Simulation summary

| Formula | Space group | Case | Method | Remark | Result | measured |
|---|---|---|---|---|---|---|
| NbS | P-3m1 | palladium dopant on a niobium site (Pd_Nb), 1 in 18 | r2SCAN | - | substitution energy 0.91 eV | - |
| Al2CaO4 | P2_1/m | niobium dopant on a calcium site (Nb_Ca), 1 in 4 | PBEsol+DMFT | - | largest lasting moment of a d shell in the paramagnet 1.167 μB; largest instantaneous moment of a d shell 1.440 μB | - |
| AlCe(110) surface | Cmcm | 20.2 Å film | PBEsol | - | density of states within about 0.2 eV of the Fermi level 2.809 states/eV per atom; spin polarisation near the Fermi level 52.65 %; largest spin moment on one atom 0.931 μB | - |
| AuAgBa2As2 | P-6m2 | - | PET-OMat-S (machine-learned potential) | - | lowest optical phonon at the zone centre (negative if imaginary) 52.25 cm⁻¹ | - |
| GeBi2Se4 | R-3m | - | LDA | - | lowest optical phonon at the zone centre (negative if imaginary) 37.10 cm⁻¹ | - |
| WNiO4 | P2/c | aluminum dopant on a nickel site (Al_Ni), 1 in 4 | PBEsol | not the ground state | net spin moment of the cell 5 μB; largest spin moment on one atom 1.377 μB | - |
| Au4Ba3 | R-3 | neutral gold vacancy (V_Au) (site 2 of 3), 28-atom cell | HSE06 | - | density of states within about 0.4 eV of the Fermi level 0.542 states/eV per atom | - |
| ZnPdMgBa | R3m | calcium dopant on a magnesium site (Ca_Mg), 1 in 8 | r2SCAN | - | substitution energy 0.47 eV | - |
| Zr2Hf3C2N3 | I4mm | neutral carbon vacancy (V_C) (next to 5 Hf and 1 Zr), 50-atom cell | HSE06 | - | density of states within about 0.4 eV of the Fermi level 0.218 states/eV per atom | - |
| Au3PtZr2 | P4mm | hafnium dopant on a zirconium site (Hf_Zr) (next to 6 Au and 4 Pt), 1 in 8 | r2SCAN | - | density of states within about 0.4 eV of the Fermi level 0.370 states/eV per atom | - |
| cubic Mg2Si | - | - | HSE06 | - | volume 21.1 Å³/atom | volume = 21.34 Å³/atom (diffraction) |
| Rb2AsP2 | Fmmm | - | B1WC | - | calculated widest gap near the Fermi level 1.446 eV; calculated gap between filled and empty levels 1.446 eV | - |
| RuNiLaGe2 | F222 | - | r2SCAN | - | density of states within about 0.4 eV of the Fermi level 0.595 states/eV per atom; shear modulus (Hill average) 65.92 GPa; Young's modulus (Hill average) 166.6 GPa; Poisson's ratio (Hill average) 0.263; longitudinal speed of sound in a polycrystal 5.018 km/s; transverse speed of sound in a polycrystal 2.844 km/s | - |
| V2Mo2S7Se | P1 | tantalum dopant on a molybdenum site (Ta_Mo) (next to 5 S and 1 Se), 1 in 4 | r²SCAN+D3(BJ) | - | density of states within about 0.4 eV of the Fermi level 0.392 states/eV per atom; spin polarisation near the Fermi level -23.43 %; net spin moment of the cell 3.578 μB; largest spin moment on one atom 0.923 μB | - |
| TaMo4Se10 | P1 | sheet, 2 layers | r²SCAN+D3(BJ) | - | work function 5.61 eV | - |
| ZrPd2In | Fm-3m | (110) surface, 4.6 Å film | MS-PBEl | doubtful: it includes the strain energy of another functional's geometry | surface energy 1.34 J/m2 | - |
| Mo4C3 | R3m | (11-20) surface, 7.5 Å film | PBEsol | - | surface energy 2.96 J/m2 | - |
| epsilon-Ti2N | P42/mnm | (110) surface, 10.4 Å film | HSE06 | - | calculated band gap 0.00 eV | - |
| RhNi3La2Ge4 | C222 | aluminum dopant on a germanium site (Al_Ge) (site 1 of 3), 1 in 12 | optB88-vdW | - | density of states within about 0.4 eV of the Fermi level 0.650 states/eV per atom | - |
| Ba2Y2O5 | C2/m | (010) surface, 4.3 Å film | HSE12 | - | calculated band gap 3.84 eV | - |
| Au2CuBa4 | C2/m | - | PBEsol | - | calculated band gap 0.00 eV | - |
| NiCo5Rh(11-20) surface | R3m | 3.8 Å film | PBEsol | - | surface energy 2.74 J/m2 | - |
| AlIn3Sc2N6 | Cm | neutral nitrogen self-interstitial (N_i), 24-atom cell | MS2 | - | net spin moment of the cell 1 μB; largest spin moment on one atom 0.265 μB | - |
| IrNi5 | C2/m | - | PBEsol | - | volume 11.1 Å³/atom | - |
| PtRh6Mn | Pmmm | neutral platinum on the rhodium site (Pt_Rh) (site 2 of 3), 32-atom cell | r2SCAN | - | density of states within about 0.4 eV of the Fermi level 1.270 states/eV per atom; spin polarisation near the Fermi level 0.10 %; net spin moment of the cell 0.882 μB; largest spin moment on one atom 3.828 μB | - |
| SnGe8C(11-20) surface | R3m | 7.9 Å film | HSE06 | - | calculated smallest direct gap 0.225 eV | - |
| Na2SVO4F3 | P-1 | neutral vanadium on the sulfur site, 44-atom cell | r2SCAN | - | net spin moment of the cell 7 μB; largest spin moment on one atom 1.593 μB | - |
| InRuSc | P-62m | - | PBEsol+DMFT | - | largest lasting moment of a d shell in the paramagnet 0.091 μB; largest instantaneous moment of a d shell 1.468 μB; mass enhancement of the quasiparticles 1.083 | - |
| Ge5Si9C2 | Pmm2 | Ga substituting for Ge (next to 1 C), 1 in 20 | HSE06 | - | density of states within about 0.4 eV of the Fermi level 0.059 states/eV per atom | - |
| Ga2Pt4HfY(11-20) surface | P-6m2 | 4.3 Å film | r2SCAN | - | work function 4.24 eV | - |
| Ba4As2ClI | P2/m | - | HSE06 | - | calculated widest gap near the Fermi level 1.786 eV; calculated gap between filled and empty levels 1.786 eV | - |
| CaLi4Sb2 | R-3m | - | r2SCAN | - | hole mass (harmonic mean over directions) 0.297 m_e | - |